We ran DFT (PBE) on GaAuNi<sub>2</sub>Sr in P4/nmm, tetragonal and found that its largest spin moment on one atom is 0.000 μB. We ran revTPSS on HfCrCN in Cm, monoclinic and found that its largest spin moment on one atom is 2.188 μB. When VZr<sub>2</sub>HfO<sub>8</sub> in I-42m, tetragonal is calculated with DFT (PBEsol), the largest spin moment on one atom is 0.916 μB. When Al<sub>2</sub>In<sub>2</sub>Eu in Imm2, orthorhombic is calculated with DFT (PBEsol), the largest spin moment on one atom is 6.798 μB. We ran DFT (PBEsol) on Fe<sub>2</sub>BiTiO<sub>6</sub> in R3, rhombohedral (+2% biaxial strain in the (0001) plane) and found that its largest spin moment on one atom is 3.551 μB, its energy relative to the unstrained cell is 6.720 meV/atom and its mean in-plane stress, positive in tension is 4.964 GPa. When VCrS<sub>4</sub> in Imma, orthorhombic (at 2 GPa) is calculated with HSE06 hybrid DFT, the largest spin moment on one atom is 2.658 μB. When VTiO<sub>3</sub> in R3c, rhombohedral is calculated with DFT (PBE) (remark: not the ground state), the largest spin moment on one atom is 1.545 μB. When FeOCl in P2/c, monoclinic is calculated with rev-vdW-DF2, the largest spin moment on one atom is 3.553 μB. When V<sub>2</sub>NiLi<sub>2</sub>O<sub>7</sub> in P2<sub>1</sub>, monoclinic is calculated with PBE+U, the largest spin moment on one atom is 1.790 μB. We ran r2SCAN meta-GGA on alpha′-V<sub>2</sub>NaO<sub>5</sub> (at 12 GPa) and found that its largest spin moment on one atom is 0.569 μB. We ran r2SCAN meta-GGA on Rh3O4 in Fd-3m and found that its largest spin moment on one atom is 1.925 μB. When FeCdBO<sub>4</sub> in Pnma, orthorhombic is calculated with PBE+U, the largest spin moment on one atom is 4.280 μB. When V<sub>2</sub>TiAgO<sub>6</sub> in Cm, monoclinic is calculated with r2SCAN meta-GGA, the largest spin moment on one atom is 1.412 μB. When Mn<sub>2</sub>Mg<sub>2</sub>OF<sub>6</sub> in Fd-3m, cubic is calculated with r2SCAN meta-GGA, the largest spin moment on one atom is 4.620 μB. When CoCa<sub>3</sub>K<sub>3</sub>Sb<sub>4</sub> in P6<sub>3</sub>mc, hexagonal is calculated with DFT (PBE), the largest spin moment on one atom is 1.280 μB. In experiments on unstrained TaFePb2O6 (alloy, R3m), the ordered moment is 3.08 μB (for Fe, 10 K, neutron powder diffraction). We ran HSE06 hybrid DFT on TaFePb<sub>2</sub>O<sub>6</sub> in P4/mmm, tetragonal (+2.4% biaxial strain in the (001) plane, other dimensions held) (remark: not the ground state) and found that its largest spin moment on one atom is 4.079 μB. When RuHfSn<sub>2</sub>O<sub>6</sub> in C2/m, monoclinic is calculated with HSEsol, the largest spin moment on one atom is 1.137 μB. When VMn<sub>3</sub>Ag<sub>2</sub>O<sub>8</sub> in P31c, trigonal is calculated with PBE+U, the largest spin moment on one atom is 3.930 μB. When VCuCl2F in C2/m (at 1.5 GPa) is calculated with revTPSS, the largest spin moment on one atom is 2.490 μB. As measured, unstrained MnBr2 (CdI2 type, P-3m1) has an ordered moment of 5 μB (for Mn). We ran LDA+U on MnBr<sub>2</sub> in C2/m, monoclinic (+1.6% biaxial strain in the (001) plane) and found that its largest spin moment on one atom is 4.568 μB. When Mn<sub>3</sub>CoLi<sub>2</sub>O<sub>8</sub> in R-3m, rhombohedral is calculated with DFT-LDA, the largest spin moment on one atom is 2.486 μB. We ran SCAN on VHf<sub>3</sub>O<sub>8</sub> in Pmm2, orthorhombic and found that its largest spin moment on one atom is 1.017 μB. We ran DFT (PBE) on Au2IrV2C5 in Imm2 and found that its largest spin moment on one atom is 0.000 μB. When NiBr2 (CdCl2 type, R-3m) is measured, the ordered moment is 2 μB (for Ni). When NiBr2 in P-3m1 (started as C2/m) is calculated with LDA (VWN), the largest spin moment on one atom is 1.340 μB. We ran DFT (PBE) on CrW<sub>3</sub>NbN<sub>5</sub> in P3m1, trigonal (-1% biaxial strain in the (0001) plane) (remark: doubtful) and found that its largest spin moment on one atom is 0.629 μB. When a sheet of ScFeCl6 (+2% biaxial strain in its plane) is calculated with rSCAN, the largest spin moment on one atom is 3.956 μB. We ran HSEsol on ScBi2FeO6 in R3 (-0.75% uniaxial strain along [0001]) (remark: not the ground state) and found that its largest spin moment on one atom is 3.971 μB. We ran r2SCAN meta-GGA on MnZn<sub>2</sub>O<sub>4</sub> in P4<sub>1</sub>22, tetragonal and found that its largest spin moment on one atom is 2.940 μB. We ran DFT-LDA on a sheet of CrCl3 and found that its largest spin moment on one atom is 3.062 μB. When CuVBr<sub>2</sub>F in P2/m, monoclinic (at 10 GPa) is calculated with HSE03, the largest spin moment on one atom is 2.641 μB. When HfCrAgS<sub>4</sub> in P2/m, monoclinic is calculated with DFT (PBEsol), the largest spin moment on one atom is 2.761 μB. When MnMgBO<sub>4</sub> in Ccc2, orthorhombic is calculated with r2SCAN meta-GGA, the largest spin moment on one atom is 3.690 μB.